1. Hf2Zr2CuZnGa2 in R-3m, 2 + 2 superlattice: r2SCAN mass density 9.364 g/cm3, ⟨d_NN⟩ 2.847 Å, lattice parameter a 4.663 Å, c-axis length 22.82 Å, avg. distance from Zr to its 8 NNs 2.855 Å, avg. distance from Hf to its 8 NNs 2.854 Å
2. Cs2MoI6 in P-3m1: r2SCAN mass density 4.791 g/cm3, ⟨d_NN⟩ 3.065 Å, lattice parameter a 8.140 Å, c-axis length 6.784 Å, mean I NN distance 2.783 Å
3. TiNiSi-type MnNiSi: PBEsol mass density 6.835 g/cm3, ⟨d_NN⟩ 2.295 Å, lattice parameter a 5.735 Å, b-axis lattice constant 3.525 Å, c-axis length 6.813 Å, avg. distance from Ni to its 4 NNs 2.250 Å [lab value: a = 5.901, b = 3.606, c = 6.902 Å (on the paper's own axes)]
4. ScInAl2Sb4 in #156, 1/1 SL: r2SCAN mass density 5.008 g/cm3, ⟨d_NN⟩ 2.707 Å, lattice parameter a 4.303 Å, c-axis length 14.49 Å, avg. distance from Sc to its 6 NNs 3.038 Å, avg. distance from In to its 6 NNs 3.078 Å
5. NaLaNiCuAs2 in #156, 1/1 SL: r2SCAN mass density 5.901 g/cm3, ⟨d_NN⟩ 2.621 Å, lattice parameter a 4.103 Å, c-axis length 8.377 Å, avg. distance from Na to its 12 NNs 3.157 Å, avg. distance from La to its 12 NNs 3.167 Å
6. Mo2Fe3Co2Ni3 in #7, 2/2 SL: PBEsol mass density 9.565 g/cm3, ⟨d_NN⟩ 2.462 Å, lattice parameter a 5.644 Å, b-axis lattice constant 7.105 Å, c-axis length 7.974 Å, ∠(a, c) of the conventional cell 134.8 deg
7. A15 Ta3Ge: r2SCAN mass density 14.96 g/cm3, ⟨d_NN⟩ 2.651 Å, lattice parameter a 5.151 Å, avg. distance from Ta to its 14 NNs 2.993 Å [lab value: Ta3Ge (Fe3P type, I-4): density 14.83 g/cm³ (X-ray density, X-ray powder diffraction)]
8. InSn in P4/nmm, 4 + 4 superlattice: PBEsol mass density 7.453 g/cm3, ⟨d_NN⟩ 3.233 Å, lattice parameter a 3.849 Å, c-axis length 14.05 Å, avg. distance from Sn to its 10 NNs 3.285 Å, avg. distance from In to its 10 NNs 3.302 Å
9. Ba2Mg4CoPt in #38, 1/1 SL: PBEsol mass density 5.166 g/cm3, ⟨d_NN⟩ 2.830 Å, lattice parameter a 8.142 Å, b-axis lattice constant 4.367 Å, c-axis length 11.32 Å, avg. distance from Pt to its 6 NNs 2.771 Å
10. HfBiSb in #28, 2/2 SL: r2SCAN mass density 10.98 g/cm3, ⟨d_NN⟩ 3.031 Å, lattice parameter a 5.974 Å, b-axis lattice constant 8.623 Å, c-axis length 5.981 Å, avg. distance from Sb to its 5 NNs 3.064 Å
11. Mg2Cd2CoCu3 in #99, 1/1 SL: PBEsol mass density 7.291 g/cm3, ⟨d_NN⟩ 2.666 Å, lattice parameter a 4.435 Å, c-axis length 6.056 Å, avg. distance from Mg to its 14 NNs 2.852 Å, avg. distance from Cd to its 14 NNs 2.874 Å
12. AgCuAuI2Br2 in #81, 2/2 SL: r2SCAN mass density 6.067 g/cm3, ⟨d_NN⟩ 2.555 Å, lattice parameter a 6.171 Å, c-axis length 11.24 Å, avg. distance from I to its 3 NNs 2.689 Å, avg. distance from Br to its 3 NNs 2.628 Å
13. HfPd3 in #221: r2SCAN mass density 13.10 g/cm3, ⟨d_NN⟩ 2.815 Å, lattice parameter a 3.981 Å, avg. distance from Hf to its 12 NNs 2.815 Å
14. HfZrTiRuN4 in #10, 1/1 SL: r2SCAN mass density 9.156 g/cm3, ⟨d_NN⟩ 2.194 Å, lattice parameter a 5.204 Å, b-axis lattice constant 3.209 Å, c-axis length 5.509 Å, ∠(a, c) of the conventional cell 110.7 deg
15. Au3InBiSb in #65, 1/1 SL: r2SCAN mass density 11.99 g/cm3, ⟨d_NN⟩ 2.833 Å, lattice parameter a 5.756 Å, b-axis lattice constant 17.32 Å, c-axis length 5.762 Å, avg. distance from Sb to its 6 NNs 2.876 Å
16. Sr2Ca2NiCo3 in #25, 1/1 SL: PBEsol mass density 4.428 g/cm3, ⟨d_NN⟩ 2.552 Å, lattice parameter a 3.985 Å, b-axis lattice constant 4.385 Å, c-axis length 10.54 Å, avg. distance from Ca to its 7 NNs 3.079 Å
17. Fe2Pt2NiAuCu2 in #115, 2/2 SL: r2SCAN mass density 13.72 g/cm3, ⟨d_NN⟩ 2.607 Å, lattice parameter a 3.869 Å, c-axis length 14.30 Å, avg. distance from Au to its 12 NNs 2.710 Å, avg. distance from Ni to its 12 NNs 2.627 Å
18. YAgTe2 in #164: HSE06 mass density 6.507 g/cm3, ⟨d_NN⟩ 3.059 Å, lattice parameter a 4.346 Å, c-axis length 7.050 Å, avg. distance from Y to its 6 NNs 3.083 Å [lab value: YAgTe2 (trigonal, CuScS2 type, P3m1): density 6.6 g/cm³ (X-ray)]
19. BaAgSb in #194: PBEsol mass density 6.699 g/cm3, ⟨d_NN⟩ 3.042 Å, lattice parameter a 4.796 Å, c-axis length 9.133 Å, avg. distance from Sb to its 3 NNs 2.769 Å [lab value: a = 4.837, c = 9.177 Å (diffraction)]
20. AgCuAuBr4 in I-4: r2SCAN mass density 5.896 g/cm3, ⟨d_NN⟩ 2.477 Å, lattice parameter a 5.920 Å, c-axis length 11.06 Å, avg. distance from Br to its 3 NNs 2.572 Å
21. ordered K0.5Na0.5CuSe in #164: PBEsol mass density 4.447 g/cm3, ⟨d_NN⟩ 2.657 Å, lattice parameter a 4.100 Å, c-axis length 8.903 Å, avg. distance from Se to its 3 NNs 2.368 Å
22. TiSnO4 in #13, 1/1 SL: r2SCAN mass density 5.760 g/cm3, ⟨d_NN⟩ 1.949 Å, lattice parameter a 4.646 Å, b-axis lattice constant 5.638 Å, c-axis length 5.076 Å, ∠(a, c) of the conventional cell 90.95 deg
23. ordered YSn0.5Ge0.5 in #12, 2/2 SL: r2SCAN mass density 6.097 g/cm3, ⟨d_NN⟩ 2.907 Å, lattice parameter a 11.10 Å, b-axis lattice constant 4.372 Å, c-axis length 8.288 Å, ∠(a, c) of the conventional cell 90.48 deg
24. NbPt3 in #139: r2SCAN mass density 18.00 g/cm3, ⟨d_NN⟩ 2.785 Å, lattice parameter a 3.939 Å, c-axis length 8.063 Å, avg. distance from Pt to its 12 NNs 2.807 Å
25. Mn4Fe2Pb3Ge3 in Pmmm, 1 + 1 superlattice: PBEsol mass density 9.716 g/cm3, ⟨d_NN⟩ 2.521 Å, lattice parameter a 4.275 Å, b-axis lattice constant 5.293 Å, c-axis length 8.845 Å, avg. distance from Ge to its 6 NNs 2.565 Å
26. Sr2Fe2Bi2N in #12: PBEsol (remark: not the ground state) mass density 7.813 g/cm3, ⟨d_NN⟩ 2.277 Å, lattice parameter a 11.87 Å, b-axis lattice constant 4.237 Å, c-axis length 7.512 Å, ∠(a, c) of the conventional cell 126.0 deg
27. LaCeCu2Si2 in #187, 2/2 SL: PBEsol mass density 6.449 g/cm3, ⟨d_NN⟩ 2.626 Å, lattice parameter a 4.142 Å, c-axis length 16.03 Å, avg. distance from Ce to its 12 NNs 3.057 Å, avg. distance from La to its 12 NNs 3.184 Å
28. YLuGe2 in #51, 1/1 SL: r2SCAN mass density 7.768 g/cm3, ⟨d_NN⟩ 2.798 Å, lattice parameter a 3.912 Å, b-axis lattice constant 4.219 Å, c-axis length 10.60 Å, avg. distance from Y to its 7 NNs 3.003 Å
29. TaTiIr10 in #51, 2/2 SL: r2SCAN mass density 20.46 g/cm3, ⟨d_NN⟩ 2.706 Å, lattice parameter a 11.65 Å, b-axis lattice constant 3.875 Å, c-axis length 7.734 Å, avg. distance from Ti to its 12 NNs 2.727 Å
30. MnFe in #63: r2SCAN mass density 9.016 g/cm3, ⟨d_NN⟩ 2.324 Å, lattice parameter a 2.437 Å, b-axis lattice constant 17.43 Å, c-axis length 3.844 Å, avg. distance from Fe to its 11 NNs 2.409 Å
31. TaMoRh2 in #123, 3/3 SL: r2SCAN mass density 13.28 g/cm3, ⟨d_NN⟩ 2.753 Å, lattice parameter a 2.790 Å, c-axis length 23.27 Å, avg. distance from Ta to its 12 NNs 2.790 Å, avg. distance from Mo to its 12 NNs 2.759 Å
32. Ti2GaO in P63/mmc: r2SCAN mass density 5.932 g/cm3, ⟨d_NN⟩ 2.282 Å, lattice parameter a 2.905 Å, c-axis length 13.90 Å, avg. distance from Ga to its 12 NNs 2.820 Å